Calculations on Al2AsSb [I-42d] with PET-MAD-S 1.6 (machine-learned potential) yield a single-crystal elastic constant C44 of 43.65 GPa, a Poisson's ratio (Hill) of 0.260, a H_V (empirical estimate) of 5.016 GPa, a longitudinal wave velocity of the polycrystalline aggregate of 5.062 km s⁻¹, a polycrystalline transverse sound velocity of 2.885 km s⁻¹ and a Debye characteristic temperature from elastic data of 321.9 K. Calculations on B20 PdAl (+2% biaxial strain in the (001) plane, other dimensions held) with GGA-PBEsol yield a wavenumber of the lowest-lying optical phonon at the Brillouin zone centre (negative if imaginary) of 117.9 cm^-1. With PET-MAD-S 1.6 (machine-learned potential), we obtain for In2Ga4AlP7 [Imm2] a Voigt–Reuss–Hill shear modulus of 43.25 GPa, a VRH-averaged elastic modulus E of 108.7 GPa, a Poisson's ratio (Hill) of 0.256, a H_V (empirical estimate) of 6.531 GPa, a longitudinal wave velocity of the polycrystalline aggregate of 5.673 km s⁻¹ and a polycrystalline transverse sound velocity of 3.247 km s⁻¹. Calculations on KNa5H4F2 [Cmmm] with MS0 yield a K3H2F–Na3H2F mixing energy (I4/mmm endmembers as reference) of 38.10 meV/atom. With r2SCAN meta-GGA, we obtain for NaGaSiO4 [I-4] an E_form of -2.52 eV/atom. Calculations on IrPd5As [P4/mmm] with GGA-PBEsol yield a density of states within about 0.2 eV of the Fermi energy of 1.123 states/eV per atom, a spin polarisation in the vicinity of the Fermi level of -28.29 %, a Voigt–Reuss–Hill shear modulus of 56.26 GPa, a VRH-averaged elastic modulus E of 154.3 GPa, a single-crystal elastic constant C11 of 251.6 GPa and a single-crystal elastic constant C12 of 188.8 GPa. Calculations on PbCdSe2 [R-3m] (+1% uniaxial strain along [0001]) with r2SCAN meta-GGA yield a unit-cell parameter a of 4.180 Å, a unit-cell parameter c of 20.77 Å, a density ρ of 7.570 g/cm3, an average nearest-neighbour interatomic distance of 2.923 Å, a distance from lead to the closest atom in its first coordination shell of 3.073 Å and a longest Pb bond length in the first coordination shell of 3.073 Å. With mBEEF, we obtain for HfRePtSe6 [P3m1] (on the lattice of HfZrPtSe6) a density of states within about 0.2 eV of the Fermi energy of 0.233 states/eV per atom, a spin polarisation in the vicinity of the Fermi level of -5.73 % and a highest spin magnetic moment among all atomic sites of 2.360 μB. Calculations on Cd4SSe2Te [P-4m2] (at 6 GPa) with HSE06 hybrid DFT yield a unit-cell parameter a of 4.263 Å, a unit-cell parameter c of 11.79 Å, a density ρ of 5.947 g/cm3, an average nearest-neighbour interatomic distance of 2.566 Å, a distance from selenium to the closest atom in its first coordination shell of 2.580 Å and a longest Se bond length in the first coordination shell of 2.582 Å. Calculations on chalcopyrite ZnGeP2 [I-42d] (+3.6% biaxial strain in the (001) plane) with DD-RSH-CAM yield a computed band-gap energy of 1.56 eV. When unstrained ZnGeP2 (I-42d) is measured, the band gap is 2.0 eV (single crystal, absorption edge and electroreflectance). Calculations on Ge3Si2C [P3m1] with r2SCAN meta-GGA (remark: without LO-TO splitting) yield a highest phonon wavenumber at q = 0 (without LO–TO splitting) of 749 cm^-1. Calculations on AuCNS [R3m] with DD-RSH-CAM yield a computed band-gap energy of 2.78 eV.